* tetragonal BiOI (No. 129): optB86b-vdW net spin moment 0.00 μB/atom
* TlAlSiTe4 (I222): HSEsol net spin moment 0.00 μB/atom
* orthorhombic Ta3MoCN3 (No. 44): r2SCAN+rVV10 net spin moment 0.00 μB/atom
* CuGaBr4 (P-42c): HSEsol net spin moment 0.00 μB/atom
* TaON (I41md): HSE06 hybrid DFT net spin moment 0.00 μB/atom
* tetragonal Pb2IClF2 (No. 99): r2SCANh net spin moment 0.00 μB/atom
* orthorhombic Sr2MgBi2 (No. 72): DFT (PBE) net spin moment 0.00 μB/atom
* tetragonal LiAlSiO4 (No. 82): HSE06 hybrid DFT net spin moment 0.00 μB/atom
* La2Mn2Br (P63/mmc): r2SCAN meta-GGA net spin moment 0.00 μB/atom
* CrCl3 (C2/m): r2SCAN+U+rVV10 (remark: the magnetic order is undecided) net spin moment 0.75 μB/atom [measured: CrCl3 (rhombohedral low-temperature phase, R-3): saturation moment per atom = 0.75 μB (in a saturating field, 2 K, magnetization)]
* orthorhombic CsMgMn3As3 (No. 28): r2SCAN+rVV10 net spin moment 0.00 μB/atom
* RbVCl3 (P63/mmc): r2SCAN+U net spin moment 0.00 μB/atom
* monoclinic Rb4Cu2Fe4O9 (No. 5): r2SCAN meta-GGA net spin moment 0.00 μB/atom
* spinel Co2MnO4: r2SCAN+U net spin moment 0.00 μB/atom [measured: saturation moment per atom = 0.014 μB (spinel)]
* monoclinic CsTlSe2 (No. 15): DFT (PBE) net spin moment 0.00 μB/atom
* orthorhombic Fe3VO6 (No. 33): r2SCAN meta-GGA net spin moment 0.00 μB/atom